Calculated properties

When rhombohedral Ta₂NbW₃ intermetallic (space group R3̄m) is calculated with r2SCAN, the theoretical energy band gap is 0.00 eV.
We ran optB86b-vdW on tetragonal Cd₂HfAlPd₄ intermetallic (space group P4/nmm) (superlattice, 2/2 stacking) (remark: doubtful: it includes the strain energy of another functional's geometry) and found that its E_form is -0.59 eV/atom.
We ran PBEsol on L12 TiPd₃ and found that its atomic volume is 14.5 Å3/atom. As measured, TiPd3 (Pm-3m) has a volume of 13.94 Å³/atom (diffraction).
We ran PBEsol on orthorhombic CaAuZn intermetallic (space group Pnma) and found that its bulk modulus is 70 GPa.
When monoclinic tantalum titanium manganese boride TaTiMn₄B₂ (space group C2/m) (superlattice, 2/2 stacking) is calculated with MACE-MPA-0 (machine-learned potential), the atomic volume is 11.0 Å3/atom.
We ran PBEsol on orthorhombic yttrium zinc cadmium nitride Y₆ZnCdN₂ (space group Pmma) (superlattice, 2/2 stacking) and found that its E_form is -0.82 eV/atom.
We ran PBEsol on Zn4TeSSe2 (space group P2221) (2 + 2 superlattice) and found that its hole effective mass m_h* harmonically averaged over directions is 0.240 mₑ.
When GdLuO3 (space group P-3m1) (2 + 2 superlattice) is calculated with r²SCAN+SOC, the net magnetization is 1.40 μB/atom.